{"formula": "TiN", "xc": "SCAN", "near-Fermi-level density of states (DOS, window half-width ≈ 0.2 eV) [states/eV per atom]": 0.406, "⟨v_F⟩ [10⁵ m/s]": 7.348}
{"formula": "Al₃Nb₂Ti₃", "sg": "P6₃/mcm", "case": "ε_biax = +0.75% in the (101̄0) plane", "xc": "PBEsol", "cell length c [Å]": 5.204, "density ρ [g/cc]": 4.994, "average nearest-neighbor distance [Å]": 2.650, "shortest bond length from Ti to its first coordination sphere [Å]": 2.659, "longest Ti bond length in the first coordination shell [Å]": 3.333, "(101̄0) out-of-plane strain [%]": -0.827}
{"formula": "NiCrTi₂O₆", "sg": "R3", "xc": "PBE+U", "maximum local spin moment [Bohr magnetons]": 3.290}
{"formula": "SnGeS₃Se", "sg": "P1", "xc": "PBEsol", "average electron effective mass [m0]": 0.29}
{"formula": "InSe", "case": "2D sheet", "xc": "PBE", "calculated min. direct gap [eV]": 1.522}
{"formula": "β-SnSe", "sg": "Cmcm", "case": "-1% uniaxial strain along [100]", "xc": "LDA", "volume per atom [Å³ per atom]": 25.4, "experimental value": "unstrained SnSe (Fm-3m): volume = 27.27 Å³/atom (diffraction)"}
{"formula": "TaNSe", "sg": "C2/m", "xc": "r2SCAN", "orientationally averaged effective hole mass (harmonic average) [m0]": 0.852}
{"formula": "VWO₄", "sg": "I4̄m2", "xc": "PW91", "magnetic moment per atom [μ_B/atom]": 0.42}